HSE06 gives PbGe4 [R-3m] a calculated E_gap of 0.00 eV.
r2SCAN predicts that AgCuO2 [P21/c, #14] (+5.4% shear strain between [100] and [010]) has an energy relative to the unstrained structure of 4.678 meV atom⁻¹ and a shear stress τ of 2.345 GPa.
HSE12s predicts that Cu5Fe [Cmmm, #65] has a calculated E_gap of 0.00 eV.
PET-OMat-S (machine-learned potential) gives Nb3Co8Zn [P3m1, #156] a single-crystal elastic constant C44 of 60.95 GPa, a Poisson's ratio (Voigt–Reuss–Hill average) of 0.314, an aggregate compressional wave velocity VP of 5.799 km s⁻¹, a transverse elastic wave velocity in the polycrystal of 3.019 km s⁻¹ and a ΘD (elastic) of 433.6 K.
r2SCAN predicts that FeCoMnNi [P2/m, #10] (on the lattice of FeCoPtNi) has a density of electronic states g(E) within roughly 0.2 eV on either side of the Fermi level of 0.798 states/eV per atom, a Fermi-surface average of vF of 3.049 10⁵ m/s, a spin polarisation in the vicinity of the Fermi level of -62.84 % and a largest single-site spin moment (m_max) of 3.594 μ_B.
HSE06+D3(BJ) gives C26H12Cl4GaS14 [P21/m, #11] a calculated E_gap of 0.00 eV.
PBEsol gives Zr2MnIn [P4/mmm, #123] a bulk modulus K of 120 GPa.
r2SCAN gives Cs4Ca4AsPSb2 [Aem2, #39] a directionally averaged hole effective mass (harmonic mean) of 2.719 m_0.
PBEsol predicts that Ba2PbTe3 [P-3m1] (-2% biaxial strain in the (0001) plane) has a directionally averaged hole effective mass (harmonic mean) of 0.451 m_0, an energy relative to the unstrained structure of 4.611 meV atom⁻¹ and an average in-plane normal stress (+ tensile, − compressive) of -0.932 GPa.
In experiments on C2H18CdN2O12S2 (P-1), a = 6.911, b = 7.306, c = 7.363 Å (single crystal, 293 K, single-crystal X-ray diffraction, on the paper's own axes). rVV10 gives C2H18CdN2O12S2 [P-1] (at 0.5 GPa) a unit cell dimension a of 6.928 Å, a b-axis length of 7.216 Å, a length of lattice vector c of 7.390 Å, a ρ of 2.200 g/cc, an avg. NN distance rNN of 1.194 Å and a shortest Cd–X distance (X in the first shell) of 2.303 Å.
SevenNet-0 (machine-learned potential) gives SrCaPt2O6 [C2/m, #12] (remark: without LO-TO splitting) a highest optical phonon frequency at Γ of 671 1/cm.
In the lab, W2As3 (C2/m) shows a band gap of 0 eV (metallic, no gap). EV93 predicts that W2As3 [C2/m] has a calculated E_gap of 0.00 eV.
LDA gives Ca2AuO2Cl [R-3m] (-1% biaxial strain in the (0001) plane) a me* of 0.48 m_0.
HSE06 predicts that K5AuAs2 [R-3m, #166] has a ΔEf of -0.48 eV atom⁻¹.
PBEsol gives HgBe4SSe4 [R3m] a directionally averaged hole effective mass (harmonic mean) of 0.415 m_0.
In experiments on Kr (Fm-3m), the band gap is 11.6 eV (exciton series limit in absorption and reflection). r2SCAN gives krypton (Kr) [Im-3m, #229] a calculated smallest valence-to-conduction band gap at the same k-point of 8.046 eV.